Simulation summary

With PET-OMat-S (machine-learned potential), we obtain for Zn<sub>2</sub>AgTi (#225) a volume of 15.7 Å³/atom.
Calculations on LaCsTe<sub>2</sub> (#160) with DFT-PBEsol yield a volume of 41.8 Å³/atom.
With PET-OMAD-S (machine-learned potential), we obtain for WC-type zirconium monosulfide ((10-10) biaxial strain, ε = -1%) a volume of 17.0 Å³/atom. As measured, unstrained ZrS (P4/nmm) has a volume of 19.88 Å³/atom (diffraction).
Calculations on ordered Al<sub>0.75</sub>In<sub>0.25</sub>Sb (#215) with LAK yield a volume of 32.3 Å³/atom.